Simulation summary

When MoPdNi2Ge2 [P4mm] (-1.5% strain applied along the [001] axis) is calculated with r2SCAN meta-GGA, the lattice constant a is 3.630 Å, the lattice constant c is 6.151 Å, the density is 9.526 g/cm³, the mean distance to the nearest neighbour is 2.411 Å, the shortest distance from Pd to its first shell of neighbours is 2.457 Å and the longest distance from Pd to its first shell of neighbours is 3.190 Å.

We ran SCAN on LiNbOsSn [F-43m] and found that its hole mass (harmonic mean over directions) is 0.467 m_e.

We ran r2SCAN meta-GGA on scheelite-type ScVO4 [I41/a] and found that its bulk modulus is 175 GPa. Experiment gives ScVO4 (zircon, I41/amd) a bulk modulus of 178 GPa (300 K, high-pressure powder XRD).

We ran DFT-LDA on rock-salt TiC [Fm-3m] (+1.5% strain applied along the [001] axis) and found that its lowest optical phonon at the zone centre (negative if imaginary) is 514.9 cm⁻¹.